Gd3InN (Pm-3m): calculated and measured properties

Lattice constant a
- calculated, PBE: 4.885 Å
- expt.: 4.863 Å (diffraction)

Volume
- calculated, PET-OMat-S (machine-learned potential): 23.37 Å³/atom
- calculated, r²SCAN+rVV10: 22.89 Å³/atom
- calculated, r2SCAN: 23.19 Å³/atom
- calculated, PBE: 23.32 Å³/atom
- expt.: 23.00 Å³/atom (diffraction)